Computed values

Task: estimate the G0W0 with spin-orbit coupling result for Na$_2$InAlTe$_4$ (space group I$\bar{4}$, #82).
Answer: calculated band gap 2.90 eV

Task: estimate the B3LYP result for Zn3BeS4 (space group I-42m).
Answer: calculated band gap 4.04 eV

Task: estimate the r2SCAN meta-GGA result for BaTa$_8$O$_{14}$ (space group Pbam, #55).
Answer: calculated band gap 0.50 eV

Task: estimate the r2SCANh result for chalcopyrite-type LiPN$_2$.
Answer: calculated band gap 5.10 eV

Task: estimate the r2SCAN meta-GGA result for LaAg$_2$Si$_2$ (space group I4/mmm, #139).
Answer: calculated band gap 0.00 eV

Task: estimate the HSE06 hybrid DFT result for Na$_3$InO$_3$ (space group P$\bar{1}$, #2).
Answer: calculated band gap 3.05 eV

Task: estimate the r2SCAN meta-GGA result for double perovskite Ba2MgWO6 (space group Fm-3m).
Answer: calculated band gap 3.32 eV

Task: estimate the HSE06 hybrid DFT result for 3R β-CuSCN (space group R3m, #160).
Answer: calculated band gap 3.31 eV
In the lab, CuSCN (R3m) shows a band gap of 3.6 eV (beta, hexagonal (rhombohedral), powder, UV-visible absorption).

Q: What does DD-RSH-CAM with spin-orbit coupling give for ZrSn2O6 (space group P-31m)?
A: The calculated band gap is 6.19 eV.

Task: estimate the HSE06 hybrid DFT result for Zn2In2S5 (space group R3m).
Answer: calculated band gap 0.81 eV
In experiments on it, the band gap is 2.5 eV (IIIa, 300 K, direct, E perpendicular to c, reflection).

Q: What does rev-vdW-DF2 give for nitratine (NaNO$_3$) (space group R$\bar{3}$c, #167)?
A: The calculated band gap is 3.02 eV.

Q: What does r2SCAN meta-GGA give for Pt8Zn (space group I4/mmm)?
A: The calculated band gap is 0.00 eV.